{"formula": "monoclinic HfO2", "sg": "P21/c", "case": "neutral Hf vacancy, 24-atom cell", "xc": "PBEsol", "calculated largest energy gap near the Fermi level [eV]": 3.686, "calculated energy separation between the highest filled and lowest empty states [eV]": 0.000, "measured": "undoped HfO2 (P21/c): band gap = 5.9 eV"}
{"formula": "rhombohedral KLaO2", "sg": "R-3m, #166", "case": "neutral vacant lanthanum site, 28-atom host supercell", "xc": "PBEsol", "calculated largest energy gap near the Fermi level [eV]": 4.120, "calculated energy separation between the highest filled and lowest empty states [eV]": 0.000}
{"formula": "triclinic Sc4Se3Te3", "sg": "P1, #1", "case": "neutral vacant tellurium site (site 1 of 2), 30-atom host supercell", "xc": "HSE06", "calculated largest energy gap near the Fermi level [eV]": 1.082, "calculated energy separation between the highest filled and lowest empty states [eV]": 0.353}
{"formula": "(10-10) 2H-SiC surface", "sg": "P6_3mc, #186", "case": "5.4 Å layer with hydrogen surface passivation", "xc": "PBE", "EA [eV]": 1.6}
{"formula": "SiGeC2", "sg": "P4/mmm", "xc": "PBE", "bulk modulus B [GPa]": 193}
{"formula": "VO2", "case": "(100) surface slab, approximately 9 Å thick, with Se on the outermost O sites", "xc": "PBE", "average nearest-neighbor distance [Å]": 1.942, "out-of-plane distance between the outermost atoms [Å]": 10.34, "first-neighbor distance from a substitutional site to the film's host atoms [Å]": 2.439}
{"formula": "(11-20) hexagonal NbSiC2 surface", "sg": "P6_3mc, #186", "case": "film thickness 8.0 Å", "xc": "PBE", "remark": "doubtful: it includes the strain energy of another functional's geometry", "specific surface energy [J/m2]": 1.7}
{"formula": "(100) orthorhombic CoCuGe2 surface", "sg": "Pmn2_1, #31", "case": "film thickness 8.7 Å", "xc": "WC", "remark": "doubtful: it includes the strain energy of another functional's geometry", "specific surface energy [J/m2]": 1.6}
{"formula": "LiAg3", "sg": "P63/mmc", "case": "under +3% of biaxial strain in the (0001) plane", "xc": "PBE", "D(E) averaged from about 0.4 eV below to about 0.4 eV above EF [states/eV per atom]": 0.294}
{"formula": "cubic K2WCl6", "sg": "Fm-3m, #225", "xc": "PBE", "mean atomic volume [Å3/atom]": 28}
{"formula": "(100) tetragonal GaSb surface", "sg": "I-4m2, #119", "case": "film thickness 16.3 Å", "xc": "LDA", "remark": "doubtful: it includes the strain energy of another functional's geometry", "specific surface energy [J/m2]": 0.6}
{"formula": "tetragonal NbV4Si3", "sg": "I4/mcm, #140", "xc": "PET-MAD-S 1.6 (machine-learned potential)", "formation energy per atom [eV atom⁻¹]": -0.5}
{"formula": "(11-20) trigonal PtSeTe surface", "sg": "P3m1, #156", "case": "film thickness 7.8 Å", "xc": "PBE", "specific surface energy [J/m2]": 0.8}
{"formula": "(010) monoclinic Mg2ZnSi3N6 surface", "sg": "Cm, #8", "case": "film thickness 4.6 Å", "xc": "PW91", "VBM depth below vacuum [eV]": 5.1}
{"formula": "Ag2Cd", "sg": "Immm", "case": "(110) surface, 9.8 Å film", "xc": "PBEsol", "D(E) averaged from about 0.2 eV below to about 0.2 eV above EF [states/eV per atom]": 0.350}
{"formula": "monoclinic NbWS2Se2", "sg": "Cm, #8", "case": "free-standing 2D crystal, 2-layer-thick film", "xc": "r2SCAN+D3(BJ)-ATM", "D(E) averaged from about 0.2 eV below to about 0.2 eV above EF [states/eV per atom]": 0.484}
{"formula": "(11-20) rhombohedral Al2AsSb surface", "sg": "R3m, #160", "case": "film thickness 6.3 Å", "xc": "PBE", "average nearest-neighbor distance [Å]": 2.526, "film thickness (nucleus to nucleus) [Å]": 4.956, "closest atom–atom distance [Å]": 2.450}
{"formula": "(010) monoclinic SnGe surface", "sg": "P2_1/m, #11", "case": "8.8 Å layer with hydrogen surface passivation", "xc": "r2SCAN", "calculated Eg (direct) [eV]": 0.832}
{"formula": "(11-20) trigonal GeSi2C2Sn surface", "sg": "P3m1, #156", "case": "film thickness 5.2 Å", "xc": "PBE", "remark": "doubtful: it includes the strain energy of another functional's geometry", "specific surface energy [J/m2]": 0.9}
{"formula": "CuPt-ordered InGaSb2", "sg": "R3m", "xc": "PET-MAD-S 1.6 (machine-learned potential)", "formation energy per atom [eV atom⁻¹]": -0.2}
{"formula": "(11-20) rhombohedral CdHgSeTe surface", "sg": "R3m, #160", "case": "film thickness 6.7 Å", "xc": "AM05", "EA [eV]": 3.9}
{"formula": "ScGaAlInO6", "sg": "R3", "xc": "LDA", "density [g/cm^3]": 5.797, "average nearest-neighbor distance [Å]": 1.929, "length of lattice vector a [Å]": 5.113, "c-axis length [Å]": 13.38, "average bond length from Al to its 6 closest atoms [Å]": 1.920, "average bond length from In to its 6 closest atoms [Å]": 2.161}
{"formula": "orthorhombic TaNbTi6Si8", "sg": "Fmmm, #69", "xc": "AM05", "D(E) averaged from about 0.4 eV below to about 0.4 eV above EF [states/eV per atom]": 0.617}
{"formula": "monoclinic Pb2Bi2Fe2ZrTiO12", "sg": "C2, #5", "xc": "PBEsol", "remark": "not the ground state", "mean atomic volume [Å3/atom]": 14}